GaSeCl (Pnnm); r2SCAN; average volume per atom 27 A^3/atom
lanthanum tantalate (P2_1/c); r2SCAN; average volume per atom 14 A^3/atom [experiment: LaTaO4 (Cmc21): volume 13.63 Å³/atom (diffraction)]
Sc6Fe16Ga7 (Fm-3m); r2SCAN; average volume per atom 15 A^3/atom
CsYMgS3 (Cmcm); r2SCAN+rVV10; average volume per atom 28 A^3/atom
AgCuGeSe3 (Cc); r2SCAN; average volume per atom 24 A^3/atom
ScZrFe4 (F-43m); r2SCAN; average volume per atom 15 A^3/atom
Y3Cu2AuTe6 (P31m); r2SCAN; average volume per atom 29 A^3/atom
Li2Ni3O5 (C2/m); r2SCAN+U; average volume per atom 8 A^3/atom
CsKIn2Sb8 (P2); r2SCAN+rVV10; average volume per atom 38 A^3/atom
Sr6Mg23Zn (Fm-3m); r2SCAN; average volume per atom 28 A^3/atom
Li2CuVO4 (Pmn2_1); HSE06; average volume per atom 11 A^3/atom
SiB (P6_3/mmc); r2SCAN; average volume per atom 10 A^3/atom
tricobalt phosphide (Cmcm); r2SCAN; average volume per atom 11 A^3/atom
Co2AlSi (Fm-3m); r2SCAN; average volume per atom 11 A^3/atom
Cu2Ta4O11 (C2/c); PBEsol; average volume per atom 12 A^3/atom
SnGeO4 (I4_1/a); r2SCAN; average volume per atom 10 A^3/atom
Cs4HfZnBi2Te2 (Pccm); r2SCAN; average volume per atom 47 A^3/atom
Li2Hg (P6_222); r2SCAN; average volume per atom 17 A^3/atom
V3Ru5CuGe (R3m); r2SCAN; average volume per atom 13 A^3/atom
NiHfGe2O7 (P1); r2SCAN; average volume per atom 12 A^3/atom
Hf2ZrN4 (Cmcm); HSE06; average volume per atom 12 A^3/atom
Ba3Ta4O12 (Im-3m); r2SCAN; average volume per atom 14 A^3/atom
LuMn4Be10SiAs9 (Cm); r2SCAN; average volume per atom 16 A^3/atom
Ag2WSe4 (I-42m); r2SCAN+rVV10; average volume per atom 27 A^3/atom